First-principles data

DFT-PBEsol predicts that tetragonal BaCr₂As₂ (I4/mmm) has an a-axis resistivity at 300 K of 47 μΩ·cm and a resistivity ρc at T = 300 K of 440 μΩ·cm. Experimentally, it has a resistivity of 136 μΩ cm (ThCr2Si2 type tetragonal, single crystal, in the basal plane, 300 K, electrical transport).

DFT-r2SCAN predicts that Y2Ni2In (Cmmm) has an a-axis resistivity at 300 K of 12 μΩ·cm, a ρb(300 K) of 43 μΩ·cm and a resistivity ρc at T = 300 K of 16 μΩ·cm.

DFT-r2SCAN gives rhombohedral InTi₃Se₆ (R3̄) an a-axis resistivity at 300 K of 89 μΩ·cm and a resistivity ρc at T = 300 K of 940 μΩ·cm.

PBEsol+SOC gives Ba2Bi3 (Immm) an a-axis resistivity at 300 K of 140 μΩ·cm, a ρb(300 K) of 36 μΩ·cm and a resistivity ρc at T = 300 K of 620 μΩ·cm.

DFT-r2SCAN gives LaNiGa3 (I4mm) an a-axis resistivity at 300 K of 21 μΩ·cm and a resistivity ρc at T = 300 K of 27 μΩ·cm.

DFT-r2SCAN gives tetragonal SrAu₂Si₂ (I4/mmm) an a-axis resistivity at 300 K of 20 μΩ·cm and a resistivity ρc at T = 300 K of 12 μΩ·cm.

PBEsol+SOC gives orthorhombic PdPtAuIn (Pmmm) an a-axis resistivity at 300 K of 8.6 μΩ·cm, a ρb(300 K) of 12 μΩ·cm and a resistivity ρc at T = 300 K of 16 μΩ·cm.

DFT-r2SCAN gives YAuAl3 (I4mm) an a-axis resistivity at 300 K of 15 μΩ·cm and a resistivity ρc at T = 300 K of 27 μΩ·cm.

PBEsol+SOC gives tetragonal In₅Bi₃ (I4/mcm) an a-axis resistivity at 300 K of 140 μΩ·cm and a resistivity ρc at T = 300 K of 240 μΩ·cm.

DFT-r2SCAN gives tetragonal Ca₂CoAl₄Ge₂ (I4/mmm) an a-axis resistivity at 300 K of 25 μΩ·cm and a resistivity ρc at T = 300 K of 95 μΩ·cm.

PBEsol+SOC predicts that tetragonal ScRhIrSi₂ (I4̄m2) has an a-axis resistivity at 300 K of 27 μΩ·cm and a resistivity ρc at T = 300 K of 12 μΩ·cm.

DFT-r2SCAN predicts that C14 LuMg2 (P63/mmc) has an a-axis resistivity at 300 K of 24 μΩ·cm and a resistivity ρc at T = 300 K of 27 μΩ·cm.

DFT-r2SCAN predicts that orthorhombic ErCoC₂ (Amm2) has an a-axis resistivity at 300 K of 41 μΩ·cm, a ρb(300 K) of 72 μΩ·cm and a resistivity ρc at T = 300 K of 56 μΩ·cm.

DFT-r2SCAN predicts that orthorhombic CaZn₂ (Imma) has an a-axis resistivity at 300 K of 18 μΩ·cm, a ρb(300 K) of 26 μΩ·cm and a resistivity ρc at T = 300 K of 21 μΩ·cm.

DFT-r2SCAN predicts that hexagonal ScZnSn (P6₃/mmc) has an a-axis resistivity at 300 K of 22 μΩ·cm and a resistivity ρc at T = 300 K of 36 μΩ·cm.

DFT-r2SCAN predicts that orthorhombic Y₃Ni₂Ge₃ (Cmcm) has an a-axis resistivity at 300 K of 30 μΩ·cm, a ρb(300 K) of 56 μΩ·cm and a resistivity ρc at T = 300 K of 72 μΩ·cm.